Simulation summary

GaInNAs(112̄0) surface (space group P3m1, No. 156), t_film = 7.5 Å
functional: DFT-PBE
electron affinity χ: 4.44 eV

HfZrO4 (space group P-421m), (001) surface, 6.4 Å film
functional: DFT-PBE
electron affinity χ: 2.29 eV

TaCr2 (space group P63/mmc)
functional: DFT-PBEsol
density of electronic states g(E) within roughly 0.4 eV on either side of the Fermi level: 0.950 states/eV per atom

CoScSi(010) surface (space group Pnma, No. 62), t_film = 4.0 Å
functional: DFT-PBEsol
density of electronic states g(E) within roughly 0.2 eV on either side of the Fermi level: 0.913 states/eV per atom

FeNaAs (space group P4/nmm, No. 129), neutral Na vacancy, 24-atom host supercell, chemical potentials taken from the elemental phases
functional: DFT-PBE
remark: doubtful
ΔEf: 0.80 eV

Na4Sb4Se7S (space group R3m)
functional: PW91
remark: doubtful: it includes the strain energy of another functional's geometry
ΔHf: -0.69 eV/atom

LiBe₂ (space group Fd3̄m, No. 227), neutral Li vacancy, 48-atom simulation cell
functional: PW91
density of electronic states g(E) within roughly 0.4 eV on either side of the Fermi level: 0.272 states/eV per atom

Ni₃Pt₂(001) surface (space group C2/m, No. 12), t_film = 8.3 Å
functional: DFT-PBEsol
net spin moment: 0.58 Bohr magnetons per atom

In₃TlCs₄I₈ (space group P3̄m1, No. 164)
functional: PET-OMAD-S (machine-learned potential)
elastic modulus C44: 9.59 GPa
highest Γ-point phonon frequency of the simulation cell: 75.00 cm⁻¹
excess enthalpy over a mechanical mixture of P3̄m1 CsTlI₂ and P3̄m1 CsInI₂: -0.234 meV atom⁻¹
Poisson's ratio from the Hill-averaged bulk and shear moduli: 0.347
longitudinal sound speed in the polycrystalline material: 1.981 km/s
shear sound speed (polycrystalline): 0.959 km/s

Ga₂SeS (space group P3m1, No. 156), isolated sheet, 3L
functional: PBE+D3(BJ)
energy of cleavage: 0.31 J/m²

NiCo(112̄0) surface (space group R3̄m, No. 166), t_film = 6.1 Å
functional: r²SCAN+rVV10
density of electronic states g(E) within roughly 0.2 eV on either side of the Fermi level: 0.925 states/eV per atom
maximum local spin moment: 2.077 μ_B

CaBa₂B₂O₆ (space group C2/m, No. 12)
functional: SevenNet-l3i5 (machine-learned potential)
ΔHf: -2.86 eV/atom

ZnCoFeCr(110) surface (space group F4̄3m, No. 216), t_film = 4.1 Å
functional: MACE-MPA-0 (machine-learned potential)
surface formation energy: 1.37 J/m²

ZnSiN₂(112̄0) surface (space group R3m, No. 160), t_film = 9.2 Å
functional: PET-OMAD-S (machine-learned potential)
surface formation energy: 1.15 J/m²

CuMgP(100) surface (space group Pnma, No. 62), t_film = 9.7 Å
functional: DFT-PBEsol
surface formation energy: 1.03 J/m²

fluorite-type CuAl₂(110) surface, t_film = 8.1 Å
functional: DFT-PBEsol
surface formation energy: 1.49 J/m²

rock-salt SrO
functional: PBE+D3(BJ)
volume per atom: 17.2 Å3/atom
measured: volume 17.18 Å³/atom (diffraction)

sudburyite (PdSb) (space group P63/mmc), (11-20) surface, 8.1 Å film
functional: AM05
E_vac − EF: 4.65 eV

ZrSnS4 (space group P2/m), sheet, 2 layers
functional: revPBE
valence band maximum below the vacuum level: 6.48 eV

PtK₂Si₂(112̄0) surface (space group P3̄m1, No. 164), t_film = 8.6 Å
functional: DFT-PBEsol
remark: doubtful: it includes the strain energy of another functional's geometry
surface formation energy: 0.22 J/m²

Si, substitutional Li impurity, on 1 of 32 sublattice sites
functional: DFT-PBE
remark: doubtful: the moment doesn't fit the electron count, so bands are partly filled on this k-mesh
total spin magnetic moment of the cell: 1.668 μ_B
maximum local spin moment: 0.090 μ_B

CuSnS₂ (space group P4mm, No. 99), isolated sheet, 3L
functional: DFT (LDA)
remark: doubtful: the k-mesh, or the interpolation on it, may be too coarse
density of electronic states g(E) within roughly 0.2 eV on either side of the Fermi level: 0.388 states/eV per atom

AuAgTe(100) surface (space group Cmcm, No. 63), t_film = 8.8 Å
functional: DFT-PBEsol
surface formation energy: 0.07 J/m²

Ga2NAs (space group P3m1), (11-20) surface, 7.1 Å film
functional: PW91
remark: doubtful: it includes the strain energy of another functional's geometry
surface formation energy: 0.01 J/m²

PdPtSe₄(001) surface (space group P2₁/c, No. 14), t_film = 8.9 Å
functional: DFT-PBEsol
valence band maximum below the vacuum level: 4.83 eV

InN(101̄0) surface, t_film = 9.3 Å
functional: RPBE
computed minimum direct band gap: 0.490 eV
measured: bulk InN (wurtzite, P63mc): band gap 0.69 eV (298 K)

2H-MoSe2 (space group P63/mmc), Nb substituting for Mo, under +3% of biaxial strain in the (0001) plane, 25% Nb
functional: PBE+D3(BJ)
a: 3.377 Å
c lattice constant: 12.56 Å
average bond length at the dopant site (6 nearest neighbors): 2.587 Å
volumetric strain based on volume per atom: -0.084 %

Zr₃Hf₂N₅ (space group Immm, No. 71)
functional: DFT-PBEsol
ΔHf: -1.98 eV/atom

Bi₂GaIn(112̄0) surface (space group R3̄m, No. 166), t_film = 4.3 Å
functional: DFT-r2SCAN
remark: doubtful
density of electronic states g(E) within roughly 0.2 eV on either side of the Fermi level: 0.389 states/eV per atom

Bi₂AuAgBa₂(112̄0) surface (space group P6̄m2, No. 187), t_film = 10.0 Å
functional: DFT-PBEsol
electron affinity χ: 2.84 eV

antifluorite Li₂S (space group Fm3̄m, No. 225), substitutional Cl impurity at the S site, with 12.5% chlorine
functional: WC
computed max. energy gap near EF: 2.879 eV
computed E_gap (HOMO-LUMO): 0.000 eV

ZrTiO4, (100) film, about 8 Å thick
functional: DFT-HSE06
electron affinity χ: 3.32 eV